Measurements on unstrained Mg3Sb2 (P-3m1) find a volume of 26.18 Å³/atom (diffraction). At the DFT-PBEsol level, alpha-magnesium antimonide (biaxially strained by -0.5% in the (11-20) plane) shows an atomic volume of 25.7 Å^3/atom.
At the PBE+D3(BJ) level, Ag4C2N3F3 in P-62m (remark: doubtful) shows an atomic volume of 15.3 Å^3/atom.